Computed values

Compound & Symmetry & Case & Theory & Remark & Result & experiment \\
\hline
Sn$_{3}$Cd$_{8}$Eu$_{2}$Sr & No. 58 & - & PBE+U & - & magnetic moment per atom 0.00 μB per atom & - \\
orthorhombic PVO$_{4}$ & No. 63 & uniaxially strained by -2.4% along [100] & DFT-PBE & not the ground state & unit cell dimension a 5.134 Å; cell parameter along the b axis 7.969 Å; c-axis length 6.490 Å; D$_{calc}$ 3.650 g/cm3; nearest-neighbor distance averaged over all atoms 1.613 Å; shortest V–X distance (X in the first shell) 1.933 Å & PVO4 (Cmcm): a = 5.232, b = 7.774, c = 6.285 Å (diffraction, on the paper's own axes) \\
SnGeHf$_{2}$O$_{6}$ & - & nanosheet & PBE0@PBE & doubtful & CBM depth below vacuum 1.89 eV & - \\
Pb2TiSnO6 & P4/mmm & - & DFT-PBEsol & - & formation energy from the elements -1.88 eV/atom & - \\
SnHfCaPbO$_{6}$ & No. 216 & - & DFT-PBE & doubtful & hole effective mass (harmonic mean over directions) 1.451 m_0 & - \\
LaSc2N3 & P-3m1 & on the lattice of YSc2N3 & DFT-PBEsol & - & VRH shear modulus G 130.4 GPa; isotropic Young's modulus in the Voigt–Reuss–Hill (VRH) scheme 329.9 GPa; stiffness matrix element C11 367.8 GPa; stiffness matrix element C12 130.9 GPa; stiffness matrix element C13 172.2 GPa; stiffness matrix element C33 438.9 GPa & - \\
B2 AlCo & - & constrained to the CoFe lattice & PET-OMat-S (machine-learned potential) & - & VRH shear modulus G 105.3 GPa; isotropic Young's modulus in the Voigt–Reuss–Hill (VRH) scheme 265.4 GPa; stiffness matrix element C11 271.6 GPa; stiffness matrix element C12 140.2 GPa; stiffness matrix element C44 144.6 GPa; Voigt-Reuss-Hill Poisson ratio ν$_{VRH}$ 0.260 & unstrained AlCo (B2, Pm-3m): Young's modulus 294 GPa \\
SiO2 & Fd-3m & +2.4% uniaxial strain along [001] & DFT-PBE & - & calculated electronic band gap 5.83 eV & unstrained SiO2 (phase not stated): band gap 9.0 eV (300 K) \\